Calculated properties

As measured, WB2 (P63/mmc) has a band gap of 0 eV (metallic, no gap). When WB2 (space group R-3m, #166) is calculated with DFT (PBEsol), the computed band gap Eg is 0.00 eV.
We ran HSE06@PBE on CaSnF6 (space group Fm-3m, #225) (on the lattice of CaPbF6) and found that its computed band gap Eg is 7.71 eV.
Measurements on C (diamond, Fd-3m) find a band gap of 5.4 eV (300 K). We ran DFT (r2SCAN) on hexagonal diamond (C) and found that its computed band gap Eg is 3.57 eV.
When NbTiN2 (space group P-6m2, #187) is calculated with DFT (r2SCAN), the computed band gap Eg is 0.00 eV.
We ran HSE06+D3(BJ) on Sr2NH (space group R-3m, #166) and found that its computed band gap Eg is 2.76 eV.
As measured, CaF2 (Fm-3m) at ambient pressure has a band gap of 12.0 eV (approximate value). We ran hybrid DFT (HSE06) on CaF2 (space group Fm-3m) (at 2 GPa) and found that its computed band gap Eg is 9.63 eV.
We ran DFT (LDA) on double perovskite Rb2NaInF6 and found that its computed band gap Eg is 5.63 eV.
As measured, unstrained BP (zinc blende, F-43m) has a band gap of 2.0 eV. When zinc-blende BP (space group F-43m, #216) (+2.4% uniaxial strain along [001], other dimensions held) is calculated with PBE0@PBE, the computed band gap Eg is 2.43 eV.
In experiments on PbF2 (Fm-3m), the band gap is 5.0 eV (CaF2 type, approximate). When PbF2 (space group Fm-3m) is calculated with HSE06@PBE, the computed band gap Eg is 5.69 eV.
Experiment gives unstrained AlN (2H, P63mc) a band gap of 6.2 eV (300 K). We ran HSE06@PBE on wurtzite AlN (space group P63mc) (-1% biaxial strain in the (0001) plane) and found that its computed band gap Eg is 5.77 eV.
Experiment gives unstrained TiH2 (Fm-3m) a band gap of 0 eV (metallic, no gap). We ran DFT (PBEsol) on delta-TiH2 (space group Fm-3m) (+1% biaxial strain in the (001) plane) and found that its computed band gap Eg is 0.00 eV.
In the lab, GaN (P63mc) shows a band gap of 3.5 eV (wurtzite, 300 K). We ran HSE06@PBE on hexagonal GaN and found that its computed band gap Eg is 3.20 eV.
As measured, LiBr (NaCl structure, Fm-3m) has a band gap of 7.6 eV. We ran PBE0 on zinc-blende LiBr and found that its computed band gap Eg is 6.75 eV.
When CsCl (Pm-3m) at ambient pressure is measured, the band gap is 8.3 eV. We ran GW (G0W0@PBE) on B2 CsCl (at 3 GPa) and found that its computed band gap Eg is 7.54 eV.
When rock-salt MgS is calculated with DFT (PBE), the computed band gap Eg is 2.82 eV.
We ran DFT (LDA) on SrBr2 (space group Fm-3m, #225) (on the lattice of SrCl2) and found that its computed band gap Eg is 3.82 eV.